Simulation summary

LDA gives L10 FeNi [P4/mmm] (+1% (110) biaxial strain) a total magnetic moment per atom of 1.5 μB per atom. Measurements on unstrained Fe0.5Ni0.5 (alloy, Fm-3m) find a saturation moment per atom of 1.65 μB (magnetisation).

PET-OMat-S (machine-learned potential) predicts that GaNbO4 [C2/m] (+1.5% biaxial strain in the (010) plane, other dimensions held) has a total energy per atom referenced to zero strain of 6.182 meV/atom and an average in-plane stress (σ$_{xx}$ + σ$_{yy}$)/2 (tensile > 0) of 4.856 GPa.

PET-MAD-S 1.6 (machine-learned potential) predicts that WP$_{2}$ [C2/m] (uniaxial [001] strain of +2.4%, laterally clamped) has a total energy per atom referenced to zero strain of 8.097 meV/atom and a longitudinal stress in uniaxial tension (+) or compression (−) of 7.213 GPa.

LDA predicts that tetragonal Nd2PdO4 [#139] has a total magnetic moment per atom of 0.8 μB per atom.

LDA predicts that PbPS$_{3}$ [P2$_{1}$/c] has a m$_{e}$* of 0.55 mₑ.

GW (G₀W₀@PBE) predicts that zinc-blende Si$_{0.5}$Ge$_{0.5}$ [F$\bar{4}$3m] has a computed smallest direct gap of 2.246 eV.

PBE predicts that TiLi$_{2}$O$_{3}$ [C2/c] (-1.6% (001) biaxial strain) has a total energy per atom referenced to zero strain of 4.197 meV/atom and an average in-plane stress (σ$_{xx}$ + σ$_{yy}$)/2 (tensile > 0) of -4.423 GPa.

PET-OMat-S (machine-learned potential) predicts that Ni$_{2}$Ir$_{3}$Fe [P3m1] has a stiffness matrix element C44 of 89.54 GPa, a ν$_{VRH}$ of 0.307, a polycrystalline longitudinal sound velocity of 5.161 km s⁻¹, a polycrystalline shear wave velocity of 2.725 km s⁻¹ and an elastic Debye temperature θ$_{D}$ of 387.1 K.

HSE06 gives GeHf$_{2}$O$_{6}$ [C2] a computed smallest direct gap of 6.052 eV.

PBE predicts that HfSrO$_{3}$ [Imma] (+1.5% (001) biaxial strain) has a mean atomic volume of 14 Å3/atom.

PBEsol gives Ti$_{2}$ZrN$_{3}$ [P$\bar{3}$m1] (+1.5% (0001) biaxial strain) a computed VBM–CBM gap of 0.0 eV.

r2SCAN predicts that Ge3C2S2 [P3] has a cell parameter a of 9.757 Å, a c-axis lattice parameter of 3.311 Å, a calculated density of 3.723 g/cm³, a mean nearest-neighbor separation of 1.972 Å, a minimum distance from S to its nearest neighbors of 2.212 Å and a maximum first-shell bond length around sulfur of 2.344 Å.